With DFT-r2SCAN, we obtain for Ta4FeCu in P4/mcc, No. 124 a maximum magnetic moment on an individual atom of 1.56 Bohr magnetons, a saturation magnetisation μ_0M_s of 0.00 T, an absolute spin polarisation at the Fermi level of 0.00 % and an E(lowest non-FM order) − E(FM) of -9 meV per magnetic atom.
When LaCoPO (P4/nmm) is measured, the ordered moment is 0.295 μB (powder, for Co, dc magnetisation in the ferromagnetic phase) and the saturation moment per atom is 0.075 μB (1111-type tetragonal, powder, 5 K, SQUID dc magnetization). With DFT-r2SCAN, we obtain for LaCoPO in P4/nmm (remark: the magnetic order is undecided) a maximum magnetic moment on an individual atom of 0.63 Bohr magnetons, a saturation magnetisation μ_0M_s of 0.10 T, an absolute spin polarisation at the Fermi level of 35 % and an E(lowest non-FM order) − E(FM) of 0.0 meV per magnetic atom.
With r2SCAN+U+rVV10, we obtain for AgCuF3 in P2_1/c, No. 14 a maximum magnetic moment on an individual atom of 0.79 Bohr magnetons, a saturation magnetisation μ_0M_s of 0.00 T and an E(lowest non-FM order) − E(FM) of -16 meV per magnetic atom.
Calculations on NpNi4Pt in F-43m, No. 216 with DFT-r2SCAN (remark: the magnetic order is undecided) yield a maximum magnetic moment on an individual atom of 3.09 Bohr magnetons, a saturation magnetisation μ_0M_s of 0.19 T, an absolute spin polarisation at the Fermi level of 85 % and an E(lowest non-FM order) − E(FM) of 4 meV per magnetic atom.